r²SCAN+rVV10 predicts that the (100) facet of Ag₂GeSiSr in No. 107 (film thickness 8.7 Å) has a surface energy of 1.2 J/m².
LDA predicts that a free-standing 2D crystal of GeP in No. 166 (1-layer slab) has a computed E_g^dir of 2.019 eV. Experimentally, bulk GeP (C2/m) has a band gap of 0.9 eV.
r²SCAN predicts that Mn substituting for Si in β-MoSi2 in P6222 (1 in 18) has a substitution energy of 0.6 eV.
r²SCAN gives Ge₂S₈SiSn in No. 81 a formation energy from the elements of -0.5 eV atom⁻¹.
r²SCAN gives selenium substituting for titanium (Se_Ti) in orthorhombic BaO₃Ti (1 out of 6) (remark: doubtful: the cells may differ in a second way, such as a distortion that only some of them made, so their differences needn't come from the stated change) a computed width of the largest electronic gap close to E_F of 3.182 eV and a computed HOMO-LUMO gap of 3.182 eV. When BaO3Ti (P4mm) is measured, the band gap is 3.2 eV (undoped).
r²SCAN predicts that Ca2AlGeAs in P21/m has an atomic volume of 25 Å³/atom.
r²SCAN+SOC gives the (100) facet of Ga₂LaZr₂ in No. 139 (film thickness 8.5 Å) a near-Fermi-level density of states (DOS, window half-width ≈ 0.2 eV) of 1.339 states/eV per atom.
LDA gives SnPt3Se8 in P-3m1 a near-Fermi-level density of states (DOS, window half-width ≈ 0.4 eV) of 0.207 states/eV per atom.
HSE06 gives BaCaHf₂O₆ in No. 44 a lattice parameter a of 5.837 Å, a b of 8.139 Å and a cell parameter along the c axis of 5.786 Å.
r²SCAN predicts that vanadium substituting for molybdenum in MoN₄Zn₃ in No. 31 (1 out of 4) has a lattice parameter a of 6.467 Å, a b of 5.598 Å, a cell parameter along the c axis of 5.285 Å, an average bond length at the dopant site (4 nearest neighbors) of 1.816 Å and a relative change in mean atomic volume of -1.153 %.
HSE06 predicts that a neutral tin-site vacancy (V_Sn) in OSc₆Sn₂ in No. 225 (36-site supercell) has a near-Fermi-level density of states (DOS, window half-width ≈ 0.4 eV) of 0.893 states/eV per atom.
MACE-MPA-0 (machine-learned potential) predicts that a neutral native selenium interstitial (Seᵢ) in MoS₇SeW₃ in No. 6 (24-site supercell, all Δμ = 0 relative to the elemental phases) (remark: doubtful: it includes the strain energy of another functional's geometry) has a defect formation enthalpy ΔH_f of 2.6 eV.
HSEsol+SOC predicts that the (001) facet of AlHg₂KS₄ in No. 23 (film thickness 12.7 Å) has a CBM depth below vacuum of 3.8 eV.
r²SCAN+SOC gives the (100) surface of BaVAs2O8 in C2/m (4.1 Å film) a surface energy of 1.3 J/m².
PBEsol gives neutral antisite tin on the indium sublattice (Sn_In) in BaInPt₂Sn in No. 2 (30-site supercell, all Δμ = 0 relative to the elemental phases) a defect formation enthalpy ΔH_f of -0.4 eV.
PBEsol predicts that a neutral H interstitial in PtAuGa2 in P-3m1 (36-atom cell, from the pure elements) has a defect formation enthalpy ΔH_f of 0.6 eV.